| Formula | Space group | System | Method | Remark | Result | experiment |
|---|---|---|---|---|---|---|
| Ta3C2As2 | R-3m | (0001) surface | DFT (r2SCAN) | - | electron work function 5.67 eV | - |
| Mg3CdV2F12 | Cmm2 | - | r²SCAN+U | - | ρ 3.92 g cm⁻³; E_hull (compound itself excluded from the hull) 23 meV per atom | - |
| C8H | P-3m1 | - | r²SCAN+rVV10 | - | G-modulus 132 GPa; E-modulus 319 GPa | - |
| beta-NiMn | - | - | DFT (r2SCAN) | - | ΔE_f -0.29 eV/atom | - |
| olivine-type calcium thiosilicate | - | - | an estimate of Ce³⁺'s light (r²SCAN+U ΔSCF and a learned potential's force constants, scaled to measurement) | - | estimated E_em (Ce³⁺, 5d→4f) 2.33 eV | - |
| W2CuErO8 | P2/c, no. 13 | - | DFT (r2SCAN) | - | V/N 12.0 Å³/atom | - |
| ordered In0.875Ga0.125P | F-43m, no. 216 | - | evGW0 | - | calculated bandgap 1.52 eV | - |
| AlMgSbTe | Pmn2_1, no. 31 | - | HSEsol | - | calculated bandgap 2.24 eV | - |
| HfV2 | P63/mmc | (0001) surface | DFT (r2SCAN) | - | surface energy σ 2.10 J/m² | - |
| CuBeAlO3 | R-3m | N on O's site | the study of a defect (r²SCAN, against HSE06's band edges) | - | defect formation energy (DFE) with E_F at the center of the band gap, under defect-favoring growth conditions 3.47 eV | - |
| Ti7C6 | R-3m | - | DFT (r2SCAN) | - | ρ 4.77 g cm⁻³; E_hull (compound itself excluded from the hull) 68 meV per atom; cohesive energy (E_coh) 6.96 eV/atom; electronic density of states at the Fermi level N(E_F) 0.20 per eV per atom | - |
| Sc24Mg8B32F3 | P3m1 | - | DFT (r2SCAN) | - | E_hull (compound itself excluded from the hull) 29 meV per atom; cohesive energy (E_coh) 5.53 eV/atom; electronic density of states at the Fermi level N(E_F) 0.47 per eV per atom | - |
| La5NSe4 | I4/m | (310) surface | DFT (r2SCAN) | - | surface energy σ 0.54 J/m² | - |
| Mg10Bi3YO16 | P1, no. 1 | - | DFT (r2SCAN) | - | ΔE_f -2.56 eV/atom | - |
| Zn2AuRh | Fm-3m, no. 225 | - | DFT (r2SCAN) | - | V/N 14.3 Å³/atom | - |
| cubic Sn2K2O3 | - | - | hybrid DFT (HSE06) | - | calculated bandgap 1.91 eV | - |
| Pt5Cd2AlSi7 | R3m | - | DFT (r2SCAN) | - | net magnetization 0.00 Bohr magnetons per atom | - |
| Bi7Ru2La8 | R-3m, no. 166 | - | DFT (r2SCAN) | - | maximum local magnetic moment 0.63 μ_B; magnetic polarization J 0.00 T; absolute value of the spin polarization at E_F 0.00 %; magnetic energy difference ΔE = E_other − E_FM (lowest-energy other order) -5 meV per magnetic atom | - |
| ScLaGe | Pnma, no. 62 | - | DFT (r2SCAN) | - | V/N 25.9 Å³/atom | - |
| HfMnAs2 | P3m1 | (10-10) surface | DFT (r2SCAN) | may be polar | surface energy σ 0.86 J/m² | - |
| Mo5TaTe8 | P3_1, no. 144 | - | DFT (r2SCAN) | - | net magnetization 0.00 Bohr magnetons per atom | - |
| MgCa2Te3 | Cmc2_1, no. 36 | - | r²SCAN+rVV10 | - | bulk modulus 44 GPa | - |
| (110) PbPdSi surface | P2_13, no. 198 | - | RPBE | - | adsorption energy of atomic hydrogen at the GGA-RPBE level -0.15 eV | - |
| (113) ordered Ta1.5Nb0.5Ni surface | Cmmm, no. 65 | spin-restricted | DFT (r2SCAN) | - | electron work function 4.41 eV | - |
| SrPbSi5N8 | Pmn21 | - | hybrid DFT (HSE06) | - | calculated bandgap 3.83 eV | - |
| Sr4GeTe2 | I-42d, no. 122 | - | r²SCANh | - | net magnetization 0.00 Bohr magnetons per atom | - |
| TiGe3O6 | R3, no. 146 | - | DFT (r2SCAN) | - | shallow-acceptor binding energy (hydrogenic effective-mass model) 53.9 meV; effective acceptor Bohr radius a_A 9.4 angstrom; effective static dielectric constant seen by a point charge 14.3 | - |
| Al2Ga2ZnMgTe2Se6 | P2, no. 3 | - | r²SCAN+rVV10 | - | bulk modulus 41 GPa | - |
| In2Mo2TiC2 | P6_3/mmc, no. 194 | - | DFT (r2SCAN) | - | calculated bandgap 0.00 eV | - |
| Ag2WO4 (disilver tungstate) | Pnnm, no. 58 | neutral oxygen monovacancy, O-rich | DFT (r2SCAN) | - | ΔE_f 3.41 eV | - |
| TlNb2S4 | R-3m | - | r²SCAN+rVV10 | the magnetic order is undecided | net magnetization 0.06 Bohr magnetons per atom | - |
| Ni3Sn-type Pt3U | - | - | DFT-PBEsol | - | ρ 19.80 g cm⁻³; E_hull (compound itself excluded from the hull) -77 meV per atom; electronic density of states at the Fermi level N(E_F) 1.54 per eV per atom | density = 19.43 g/cm³ (DO19 type, X-ray density, X-ray diffraction) |